{"compound": "IrGe", "space_group": "Pnma, No. 62", "method": "revPBE+D3", "average volume per atom [Å3/atom]": 15.3, "measured": "volume 15.37 Å³/atom (diffraction)"}
{"compound": "Ni2HfGa", "space_group": "Fm-3m", "method": "revTPSS", "average volume per atom [Å3/atom]": 13.4, "measured": "volume 13.81 Å³/atom (diffraction)"}
{"compound": "orthorhombic PdS2", "method": "r2SCAN+D3", "average volume per atom [Å3/atom]": 19.0, "measured": "volume 18.99 Å³/atom (diffraction)"}
{"compound": "Fe2B2O5", "space_group": "P-1", "method": "RPBE", "average volume per atom [Å3/atom]": 10.3}
{"compound": "Cs2ZnGe3Te8", "space_group": "P2_12_12_1, No. 19", "method": "optB86b-vdW", "average volume per atom [Å3/atom]": 35.8, "measured": "volume 35.86 Å³/atom (293 K, diffraction)"}
{"compound": "scheelite-type CaMoO4", "system": "r²SCAN-relaxed geometry", "method": "AFQMC", "remark": "in a supercell of 12 atoms, carried to the infinite crystal by the RPA", "average volume per atom [Å3/atom]": 12.9, "measured": "volume 12.99 Å³/atom (298 K, diffraction)"}
{"compound": "cubic BAs", "method": "r²SCAN", "average volume per atom [Å3/atom]": 13.7, "measured": "volume 13.63 Å³/atom (diffraction)"}
{"compound": "CsCl-type ScAg", "method": "vdW-DF-cx", "average volume per atom [Å3/atom]": 19.4, "measured": "volume 19.86 Å³/atom (diffraction)"}
{"compound": "Tl4Nb2S11", "space_group": "P-1, No. 2", "method": "B3LYP", "average volume per atom [Å3/atom]": 31.3, "measured": "volume 25.44 Å³/atom (diffraction)"}
{"compound": "Eu2W3O12", "space_group": "C2/c, No. 15", "method": "HSE06", "average volume per atom [Å3/atom]": 14.1, "measured": "volume 13.89 Å³/atom (diffraction)"}
{"compound": "alpha-Mg3Bi2", "method": "r2SCAN0", "average volume per atom [Å3/atom]": 27.5}
{"compound": "hcp Dy", "space_group": "P6_3/mmc, No. 194", "method": "RPBE", "average volume per atom [Å3/atom]": 33.4, "measured": "volume 31.52 Å³/atom (diffraction)"}
{"compound": "C15 LaPt2", "space_group": "Fd-3m", "method": "r²SCAN", "average volume per atom [Å3/atom]": 19.9, "measured": "volume 19.63 Å³/atom (diffraction)"}
{"compound": "TiS3", "space_group": "P2_1/m, No. 11", "method": "revTPSS", "remark": "it relaxed far from the starting structure", "average volume per atom [Å3/atom]": 22.0, "measured": "volume 18.12 Å³/atom (293 K, diffraction)"}
{"compound": "pyrite-type RuS2", "method": "PET-MAD (a learned potential that was trained on r2SCAN), at its own relaxed structure and not DFT's", "average volume per atom [Å3/atom]": 15.0, "measured": "volume 14.72 Å³/atom (diffraction)"}
{"compound": "ThSi", "space_group": "Pnma", "method": "vdW-DF-cx", "average volume per atom [Å3/atom]": 23.8, "measured": "volume 24.08 Å³/atom (diffraction)"}
{"compound": "La5Ge3", "space_group": "P6_3/mcm, No. 193", "method": "BEEF-vdW", "average volume per atom [Å3/atom]": 30.8}
{"compound": "α-BeCl2", "method": "r2SCANh", "average volume per atom [Å3/atom]": 23.7, "measured": "volume 22.58 Å³/atom (diffraction)"}
{"compound": "AgBiP2S6", "space_group": "P-1, No. 2", "method": "PBEsol", "average volume per atom [Å3/atom]": 21.8, "measured": "volume 21.67 Å³/atom (293 K, diffraction)"}
{"compound": "Be2C", "space_group": "Fm-3m, No. 225", "method": "PET-MAD (a learned potential that was trained on r2SCAN), at its own relaxed structure and not DFT's", "average volume per atom [Å3/atom]": 6.8, "measured": "volume 6.77 Å³/atom (diffraction)"}
{"compound": "AlBr3", "space_group": "P2_1/c, No. 14", "method": "PBEsol", "remark": "it relaxed far from the starting structure", "average volume per atom [Å3/atom]": 39.3, "measured": "volume 33.86 Å³/atom (diffraction)"}
{"compound": "BaGa4Se7", "space_group": "Pc, No. 7", "method": "rVV10", "average volume per atom [Å3/atom]": 27.5, "measured": "volume 26.01 Å³/atom (93 K, diffraction)"}
{"compound": "VAu2", "space_group": "Cmcm, No. 63", "method": "r²SCAN", "average volume per atom [Å3/atom]": 16.7, "measured": "volume 15.93 Å³/atom (diffraction)"}
{"compound": "CaMg2Bi2", "space_group": "P-3m1, No. 164", "method": "BEEF-vdW", "average volume per atom [Å3/atom]": 31.5, "measured": "volume 29.76 Å³/atom (diffraction)"}